Compound  Symmetry  Case  Theory  Remark  Result  observed
Ga<sub>3</sub>NAs<sub>2</sub>  P3m1, #156  -  DFT (r2SCAN)  -  unit cell dimension a 3.758 Å; unit-cell parameter c 18.48 Å; mass density 5.480 g/cc; average nearest-neighbor distance ⟨d<sub>NN</sub>⟩ 2.206 Å  -
BaFeCoP<sub>2</sub>  C2, #5  -  DFT (PBEsol)  -  E<sub>f</sub> -0.95 eV atom⁻¹  -
Zr<sub>2</sub>AlC MAX phase  -  -  hybrid DFT (HSE06)  -  DOS within ~0.2 eV of E<sub>F</sub> 0.246 states/eV per atom; Hill-averaged shear modulus G<sub>H</sub> 103.8 GPa; Hill Young's modulus E<sub>H</sub> 247.9 GPa; C11 286.7 GPa; C12 68.21 GPa; C13 64.99 GPa  -
HfZrRuCo  F-43m  -  hybrid DFT (HSE06)  -  magnetic moment 0.27 μB/atom  -
MnCoPd<sub>2</sub>Ni<sub>2</sub>  P2/m, #10  -0.75% strain applied along the [010] axis  DFT (PBEsol)  -  largest Ni–ligand distance in the first coordination shell 2.892 Å; average lateral strain 0.243 %  -
K<sub>3</sub>Ba<sub>6</sub>SbAs<sub>2</sub>O<sub>3</sub>  C2/m, #12  -  hybrid DFT (HSE06)  -  effective mass of electrons 0.22 m_0  -
NiAu<sub>2</sub>CuSn<sub>4</sub>  C2/m, #12  -  SevenNet-l3i5 (machine-learned potential)  -  volume per atom 20.9 Å^3/atom  -
Rh<sub>3</sub>Te<sub>4</sub>  C2/m, #12  -  DFT (r2SCAN)  -  E<sub>f</sub> -0.43 eV atom⁻¹  -
C<sub>28</sub>H<sub>22</sub>O<sub>2</sub>S<sub>4</sub>  P2<sub>1</sub>/c, #14  -  HSE06+D3(BJ)  doubtful: the cell isn't fully relaxed  calculated lowest direct band-gap energy E<sub>dir</sub> 1.960 eV; orientationally averaged effective hole mass (harmonic average) 1.569 m_0  -
In<sub>2</sub>Au<sub>4</sub>SbP  I4/mmm, #139  -  hybrid DFT (HSE06)  -  calculated band gap 0.00 eV  -
barium metatitanate  P6<sub>3</sub>/mmc, #194  -  hybrid DFT (HSE06)  -  volume per atom 14.7 Å^3/atom  BaTiO3 (R3m): volume = 12.83 Å³/atom (diffraction)
HfSnPtTe<sub>6</sub>  P3m1, #156  at a pressure of 4.5 GPa  HSE06+D3(BJ)  -  calculated band gap 0.00 eV  -
C3H9ClSi  P21/m  at 4 GPa  r2SCAN+D3(BJ)-ATM  -  orientationally averaged effective hole mass (harmonic average) 1.435 m_0  -
PtBr2  Pa-3  -  hybrid DFT (HSE06)  -  calculated band gap 0.00 eV  -
PtAuF<sub>4</sub>  C2/m, #12  -  DFT (PBEsol)  doubtful  lattice constant b 6.593 Å; unit-cell parameter c 4.322 Å; avg. NN distance at the Au site (6 neighbors) 2.388 Å  -
As3N5  C2/c  at 15 GPa  HSE12  -  calculated band gap 3.26 eV  -
Cu<sub>3</sub>Si<sub>2</sub>GeP<sub>6</sub>  C2, #5  -  hybrid DFT (HSE06)  -  DOS within ~0.4 eV of E<sub>F</sub> 0.258 states/eV per atom  -
C16H12N8Te2  P-1  -  HSE06+D3  doubtful  effective mass of electrons 5.39 m_0  -
SnSSe  Pccm, #49  -  HSE06+D3(BJ)  -  calculated band gap 2.58 eV  SnSSe (alloy, P-3m1): band gap = 1.59 eV (nanostructure, diffuse reflectance)
NbAu<sub>6</sub>Ag  C2/m, #12  -  r2SCAN-L  -  DOS within ~0.2 eV of E<sub>F</sub> 0.463 states/eV per atom  -
PdAu2In6  C2/m  Immm order  DFT (PBEsol)  -  volume per atom 22.4 Å^3/atom  -
AgPt<sub>7</sub>  R-3m, #166  at a pressure of 2.5 GPa  DFT (PBEsol)  -  DOS within ~0.2 eV of E<sub>F</sub> 1.526 states/eV per atom  -
Mn<sub>2</sub>SnPb<sub>3</sub>  Fmm2, #42  biaxially strained by +2.4% in the (001) plane  PBEsol+DMFT  -  largest long-lived d-shell local moment in the paramagnetic state 3.312 μB; instantaneous d-shell moment (maximum over sites) 3.501 μB  -
Al5SiS4  I4/m  at 12 GPa  DFT (r2SCAN)  -  DOS within ~0.2 eV of E<sub>F</sub> 0.242 states/eV per atom  -